compound, space group, system, experiment, functional, remark, result
Ir8Ag5Rh, Amm2, -, -, r2SCAN meta-GGA, -, density of states within about 0.4 eV of the Fermi level 0.846 states/eV per atom; energy of mixing from Ir4Rh3 and Ir4Ag3 in the I4/mmm structure 66.76 meV/atom
(100) Al4Cu3Ir4Mo surface, C2, 12.2 Å film, -, DFT (PBEsol), -, density of states within about 0.2 eV of the Fermi level 0.581 states/eV per atom
Au2CuTi, P4/mmm, "Pt substituting for Au (Pt_Au), 1 in 16", -, BEEF-vdW, doubtful: it includes the strain energy of another functional's geometry, substitution energy -0.83 eV
Pd2AgSe4, I41/amd, "Cu substituting for Ag, 1 in 4", -, HISS, -, density of states within about 0.4 eV of the Fermi level 0.410 states/eV per atom
Co4Cr, I4/m, -, -, DFT (PBEsol), doubtful, density of states within about 0.2 eV of the Fermi level 1.446 states/eV per atom; spin polarisation near the Fermi level -22.99 %; largest spin moment on one atom 1.067 μB
O7Ru2Sr2, I4_1/amd, -, -, DFT (PBEsol), -, density of states within about 0.4 eV of the Fermi level 0.794 states/eV per atom; spin polarisation near the Fermi level -2.11 %; largest spin moment on one atom 0.051 μB
Hg3Te4Zn, I-42m, -, -, SevenNet-0 (machine-learned potential), -, formation energy -0.26 eV/atom
Sn3GeSSe7, P3m1, -, -, r2SCAN+D3(BJ), -, calculated widest gap near the Fermi level 0.447 eV; calculated gap between filled and empty levels 0.447 eV
BaMgSi, Pnma, -, -, DFT (PBEsol), -, shear modulus (Hill average) 25.17 GPa; Young's modulus (Hill average) 61.98 GPa; Poisson's ratio (Hill average) 0.232; longitudinal speed of sound in a polycrystal 4.293 km/s; transverse speed of sound in a polycrystal 2.538 km/s; elastic Debye temperature 279.4 K
(100) CuRhSi2Zr surface, I-4m2, 5.6 Å film, -, r2SCAN meta-GGA, -, density of states within about 0.2 eV of the Fermi level 0.857 states/eV per atom
AuBr4Cs5, I4/mmm, -, -, SCAN+rVV10, doubtful: it includes the strain energy of another functional's geometry, formation energy -1.78 eV/atom
indium arsenide (InAs), P4_2/mnm, "(001)-oriented surface, 4.3 Å film", InAs (F-43m): ionisation energy 5.31 eV (photothreshold), mTASK, -, ionization potential 5.54 eV
MoNb2S8Zr, P3m1, "neutral Mo on the Nb site (Mo_Nb) (site 2 of 2), 36-atom cell", -, rVV10, -, density of states within about 0.4 eV of the Fermi level 0.433 states/eV per atom; spin polarisation near the Fermi level -4.37 %; largest spin moment on one atom 0.297 μB
Ti2NbSi6, C222, "(001) surface, 6.6 Å film", -, BEEF-vdW, -, work function 4.12 eV
BaAgAl2, C2/m, -, -, BEEF-vdW, -, volume 27.5 Å³/atom
GeRu8Si3, Pm, -, -, DFT (PBEsol), -, density of states within about 0.4 eV of the Fermi level 0.804 states/eV per atom; energy of mixing from Ru2Si and Ru2Ge in the Pnma structure 3.735 meV/atom
AgCu2Pd3, P-3m1, -, -, r2SCAN+SOC, doubtful: it includes the strain energy of another functional's geometry, formation energy -0.08 eV/atom
SeTeZn2, Pmm2, "Sb substituting for Se (Sb_Se) (site 2 of 2), 1 in 6", -, PET-OMat-S+D3(BJ) (machine-learned potential), -, substitution energy 2.03 eV
MnNi3Se4, P-43m, "As substituting for Se (As_Se), 1 in 16", -, r2SCAN meta-GGA, "doubtful: the average over energy may be far from the value at the Fermi level itself, and can even change the other way", density of states within about 0.4 eV of the Fermi level 0.637 states/eV per atom
AgSb3, R-3m, -, -, r2SCAN meta-GGA, -, density of states within about 0.2 eV of the Fermi level 0.497 states/eV per atom; mean Fermi velocity 10.05 10⁵ m/s
InN7Sc6SiY, P1, far pair, -, r2SCAN meta-GGA, -, calculated gap between filled and empty levels 0.000 eV
As2CuFe2H2O10, P-1, -, -, DFT (PBEsol), not the ground state; doubtful, calculated widest gap near the Fermi level 0.579 eV; calculated gap between filled and empty levels 0.579 eV
(110) MnTa surface, Pm-3m, 8.6 Å film, -, r2SCAN meta-GGA, -, density of states within about 0.2 eV of the Fermi level 0.551 states/eV per atom; spin polarisation near the Fermi level -38.32 %; largest spin moment on one atom 2.863 μB
Ni2Se4Zn, I4_1/amd, "neutral Zn on the Ni site (Zn_Ni), 28-atom cell", -, HISS, -, density of states within about 0.4 eV of the Fermi level 0.389 states/eV per atom
wolframite-type MgMoO4, P2/c, "Zr substituting for Mg, 1 in 4", -, PBEsol+DMFT, -, largest lasting moment of a d shell in the paramagnet 0.764 μB; largest instantaneous moment of a d shell 1.628 μB
(001) NiRu6Ta5 surface, Immm, 6.4 Å film, -, r2SCAN meta-GGA, -, mean distance to the nearest neighbour 2.612 Å; distance between the film's outermost nuclei 4.544 Å; shortest distance between two atoms 2.588 Å
(311) GeMn3 surface, Pm-3m, 4.3 Å film, -, DFT (PBEsol), doubtful, work function 4.32 eV
Hf2NbCN2, I4mm, "(100) surface, 9.5 Å film", -, r2SCAN+SOC, doubtful: it includes the strain energy of another functional's geometry, surface energy 3.01 J/m2
Ga3In5Se7Te, Pm, "neutral Se on the Ga site (Se_Ga) (site 3 of 3), 32-atom cell", -, TASK, -, net spin moment of the cell 1 μB; largest spin moment on one atom 0.401 μB
zirconium germanate (ZrGeO4), P4/nbm, -, ZrGeO4 (I41/a): bulk modulus 238 GPa (high-pressure angle-dispersive powder X-ray diffraction), DFT (PBEsol), -, bulk modulus 234 GPa
Ge4Ni3TlY2, P-4m2, -, -, HSE06 hybrid DFT, -, calculated band gap 0.00 eV
(10-10) Mn3SiTa2 surface, P6_3/mmc, 4.2 Å film, -, r2SCAN meta-GGA, -, magnetic moment 1.51 μB/atom